First-principles data

1. Pb2TaSnO6 (space group No. 123), on the lattice of Ca2TaSnO6: GGA-PBEsol density of states N(E) averaged over approximately EF ± 0.2 eV 0.399 states/eV per atom
2. Pb3ZrTi2O9 (space group No. 65), at 4 GPa: GGA-PBE harmonic mean of the directional hole effective masses 0.470 m_0
3. PdNiSi2 (space group Pmn21), +1% uniaxial strain along [001]: LDA theoretical energy band gap 0.00 eV
4. CdSiO3 (space group No. 15), at 2 GPa: GGA-PBE theoretical energy band gap 2.69 eV [experiment: CdSiO3 (P21/c) at ambient pressure: band gap 5.1 eV (powder, 10 K, synchrotron UV-VUV luminescence excitation edge)]
5. In6P3As2Sb (space group No. 115), at 6 GPa: GGA-PBEsol theoretical energy band gap 0.25 eV
6. Hf2Ti3N5 (space group No. 71), +1.6% biaxial strain in the (001) plane, other dimensions held: GGA-PBEsol density of states N(E) averaged over approximately EF ± 0.2 eV 0.392 states/eV per atom, strain energy per atom 10.55 meV per atom, average in-plane stress (tensile positive) 10.07 GPa
7. In5AlSb2As4 (space group No. 25): SevenNet-l3i5 (machine-learned potential) bulk modulus K 47 GPa
8. InAlSb2 (space group P3m1): MS2 mean atomic volume 31.7 Å3/atom
9. LaPt2GeGa (space group No. 25), on the lattice of LaPt2GeSi: GGA-PBEsol average distance from each atom to its closest neighbor 2.618 Å, d_avg (Ga site to first-shell neighbours) 2.498 Å
10. SrAgSF (space group No. 129), -3.6% uniaxial strain along [001], other dimensions held: GGA-PBEsol theoretical Eg (direct) 1.293 eV
11. Heusler MnNi2Ge (space group Fm-3m), -1.5% uniaxial strain along [001]: GGA-PBEsol density of states N(E) averaged over approximately EF ± 0.2 eV 0.661 states/eV per atom, Fermi-surface average of vF 4.010 10⁵ m/s, spin polarization P close to the Fermi level -25.38 %, maximum atom-resolved spin moment 3.244 μB, strain energy per atom 0.030 meV per atom, σ_uniaxial (tensile > 0) -0.057 GPa
12. jadeite (NaAlSi2O6) (space group C2/c), +1.5% biaxial strain in the (001) plane, other dimensions held: PET-OMat-S+D3(BJ) (machine-learned potential) strain energy per atom 4.375 meV per atom, average in-plane stress (tensile positive) 4.374 GPa
13. Re2W3S5Se5 (space group No. 8): r²SCAN+SOC density of states N(E) averaged over approximately EF ± 0.4 eV 0.183 states/eV per atom
14. Zn6SeS2Te3 (space group No. 157), +1.6% biaxial strain in the (0001) plane: r²SCAN theoretical Eg (direct) 0.868 eV
15. BiNbTe5 (space group No. 6): LDA (remark: doubtful: it includes the strain energy of another functional's geometry) ΔHf 0.23 eV/atom
16. B2 CsBr: PBE0 theoretical energy band gap 6.18 eV [experiment: band gap 7.3 eV (CsCl type, mostly low-temperature values)]
17. PbSi3C2Ge2 (space group No. 35): PET-OMAD-S (machine-learned potential) lowest ω_opt(Γ) (< 0 if imaginary) 70.40 cm-1
18. Ni4SiGe3 (space group No. 31), +1.5% uniaxial strain along [001]: r²SCAN mean atomic volume 13.0 Å3/atom
19. LiGaAs2O7 (space group No. 5): vdW-DF-C09 mean atomic volume 11.6 Å3/atom
20. cubic perovskite TlMnF3, +0.75% uniaxial strain along [001]: TPSS magnetization M 0.00 μB/atom
21. GeSiO4 (space group No. 20), +1% uniaxial strain along [001]: GGA-PBEsol harmonic mean of the directional hole effective masses 2.597 m_0, strain energy per atom 0.012 meV per atom, σ_uniaxial (tensile > 0) 0.418 GPa
22. FeAl (space group Pm-3m): MACE-MPA-0 (machine-learned potential) bulk modulus K 140 GPa [experiment: bulk modulus 138 GPa (298 K, isothermal)]
23. cubic BaTiO3 (space group Pm-3m), +4.5% uniaxial strain along [001]: PBE+U strain energy per atom 16.26 meV per atom, σ_uniaxial (tensile > 0) 8.474 GPa
24. Pb2TiBiO6 (space group Fm-3m), at 4 GPa: r²SCAN theoretical energy band gap 0.00 eV